First-principles data

With hybrid DFT (HSE06), we obtain for lithium orthotitanate (space group Cmcm, No. 63) a volume of 9.9 Å³/atom.
Calculations on antimony(III) selenide (space group Pnma, No. 62) with HSE06+D3 yield a volume of 25.6 Å³/atom. When it is measured, the volume is 26.92 Å³/atom (diffraction).